r²SCAN gives Sr2SnS3 (space group C2/c) an enthalpy of formation of -1.79 eV per atom. r²SCAN gives intermetallic BaSrCa2Sn2 (space group Pmn21, No. 31) an enthalpy of formation of -0.82 eV per atom. r²SCAN gives GaGe2P (space group I-42d, No. 122) an enthalpy of formation of -0.07 eV per atom. WC gives lithium beryllium antimonide (LiBeSb) (space group P63mc, No. 186) an enthalpy of formation of -0.29 eV per atom. RPA@r2SCAN gives intermetallic LiZrIrPb (space group F-43m, No. 216) an enthalpy of formation of -0.58 eV per atom. MS-B86bl gives intermetallic InGa2 (space group Fd-3m, No. 227) an enthalpy of formation of 0.05 eV per atom. LAK predicts that Heusler ScNi2In has an enthalpy of formation of -0.37 eV per atom. DFT-LDA predicts that Sc2Se2Te (space group Immm) has an enthalpy of formation of -1.61 eV per atom. GGA-PBEsol gives In3Ga2P2Sb3 (space group R3m, No. 160) an enthalpy of formation of -0.07 eV per atom. PBEsol+SOC gives intermetallic ScTiCu (space group P4/nmm, No. 129) (remark: doubtful: it includes the strain energy of another functional's geometry) an enthalpy of formation of -0.10 eV per atom. SevenNet-0 (machine-learned potential) predicts that titanium molybdenum carbide (TiMoC) (space group R-3m, No. 166) has an enthalpy of formation of -0.53 eV per atom. MACE-MPA-0 (machine-learned potential) predicts that lutetium zirconium palladium antimonide (LuZrPd2Sb2) (space group P-3m1, No. 164) has an enthalpy of formation of -0.81 eV per atom. GGA-PBEsol gives Mn2FeNi9 (space group P-3m1) an enthalpy of formation of -0.09 eV per atom. GGA-PBEsol predicts that Hf2Ga (space group I4/mcm) has an enthalpy of formation of -0.44 eV per atom. r²SCAN gives BiSbTe3 (space group P21/m, No. 11) an enthalpy of formation of -0.17 eV per atom. HSE gives intermetallic WPt8 (space group I4/mmm, No. 139) an enthalpy of formation of -0.25 eV per atom. SevenNet-l3i5 (machine-learned potential) predicts that YInOSe2 (space group P4/nmm, No. 129) has an enthalpy of formation of -1.75 eV per atom. r²SCAN gives ordered Ba5Mg0.5Cd0.5 (space group I4/mmm, No. 139) an enthalpy of formation of -0.05 eV per atom. HSE gives BaYNO (space group P4/mmm) an enthalpy of formation of -1.86 eV per atom. r²SCAN gives ordered MgS0.25Te0.75 (space group R3m, No. 160) an enthalpy of formation of -1.16 eV per atom. BEEF-vdW gives vanadium silicide (V3Si) (space group P4/mmm, No. 123) an enthalpy of formation of -0.32 eV per atom. Experimentally, V3Si (Pm-3n) has a formation enthalpy of -163.3 kJ/mol (powder, 298.15 K, fluorine bomb combustion calorimetry). r²SCAN predicts that intermetallic Hf3Nb3Pd2 (space group Immm, No. 71) has an enthalpy of formation of -0.21 eV per atom. OFR2 predicts that LuScAsTe (space group R3m, No. 160) has an enthalpy of formation of -1.43 eV per atom. GGA-PBEsol gives magnesium potassium indium sulfide (Mg2KInS4) (space group I-42m, No. 121) an enthalpy of formation of -1.11 eV per atom.